Calculated properties

MnFe3Pt2Pd2 (Pmmm), -1.2% uniaxial strain along [100]; DFT (PBEsol); volume 13.5 A^3/atom
W2AlN (P63/mmc); DFT (PBEsol); volume 12.6 A^3/atom
beta-NaS (P63/mmc), at 2 GPa; DFT (PBE); softest optical mode frequency at q = 0 (negative if unstable) 69.74 cm-1; mean clamped-ion dielectric constant 4.248; directionally averaged long-wavelength refractive index 2.061
Sn2ScKO6 (P4/mmm); DFT (PBEsol); ΔH_f -1.90 eV per atom
Li2NbBiO6 (R3), R3 order with 23% unlike pairs; MACE-MPA-0+D3(BJ) (machine-learned potential); energy relative to the R3 ordering with 46% unlike pairs 70.43 meV per atom
Mo3SSe5 (P3m1); DFT (r2SCAN) (remark: doubtful: it includes the strain energy of another functional's geometry); ΔH_f -0.52 eV per atom
SnSiO4 (Cmmm), under biaxial strain of -4.5% in the (100) plane, other dimensions fixed; DFT (PBEsol); softest optical mode frequency at q = 0 (negative if unstable) 46.59 cm-1
Zn4HgAs3 (P4/mmm); PET-OMAD-S (machine-learned potential); ΔH_f 0.01 eV per atom
beta-GaS (P6_3/mmc); DFT (LDA); bulk elastic modulus 38 GPa; vs observed: bulk modulus = 37 GPa
SnMg2SiO6 (R3); PBEsol+D3(BJ); softest optical mode frequency at q = 0 (negative if unstable) 199.4 cm-1
Tl3SbTe3 (R3m); MACE-MPA-0 (machine-learned potential) (remark: doubtful: it relaxed to a cell whose proportions differ from the given one's by over 8%); bulk elastic modulus 13 GPa
GaInAg4La2 (R-3m); PET-MAD-S 1.6 (machine-learned potential); volume 22.6 A^3/atom
Ru2SnSeS2 (Pc), +3% uniaxial strain along [010]; PET-MAD-S 1.6 (machine-learned potential); volume 18.2 A^3/atom
zhangpeishanite (BaFCl), at a pressure of 0.5 GPa; PBEsol+D3; volume 22.1 A^3/atom; vs observed: BaFCl (P4/nmm) at ambient pressure: volume = 23.25 Å³/atom (diffraction)
GeBi3SbTe7 (P3m1); DFT (LDA) (remark: doubtful: it includes the strain energy of another functional's geometry); ΔH_f -0.15 eV per atom
VSSe, sheet, -0.5% biaxial strain in its plane; hybrid DFT (HSE06); calculated bandgap energy 1.05 eV
Cu2SSe (R3m); MACE-MPA-0 (machine-learned potential); volume 19.5 A^3/atom
Ag4Bi (Ccce); DFT (PBEsol); density of states N(E) averaged over approximately E_F ± 0.2 eV 0.325 states/eV per atom
ZnMgPI (P3m1), ε_biax = -0.8% in the (0001) plane; DFT (PBEsol) (remark: without LO-TO splitting); maximum zone-center phonon frequency (no LO-TO splitting) 404 cm-1
NbBiSr4O8 (C2/m); DFT (PBE); ΔH_f -2.46 eV per atom
NbVN2 (P3m1), +2% uniaxial strain along [1-100], other dimensions held; DFT (PBE) (remark: doubtful: the average over energy may be far from the value at the Fermi level itself, and can even change the other way); density of states N(E) averaged over approximately E_F ± 0.2 eV 0.594 states/eV per atom
InSc2N3 (P-3m1), uniaxial strain ∥ [0001]: -1%; DFT (PBEsol); volume 11.7 A^3/atom
Mo2Ta (Fmmm); DFT (PBE); theoretical density 12.49 g/cm³; average nearest-neighbor distance 2.727 angstrom; unit cell dimension a 3.204 angstrom; lattice parameter b 4.596 angstrom; c 13.46 angstrom; Ta-site bond length averaged over the 8 nearest neighbours 2.794 angstrom
V6OsGe (Pm-3); DFT (PBE); density of states N(E) averaged over approximately E_F ± 0.2 eV 0.865 states/eV per atom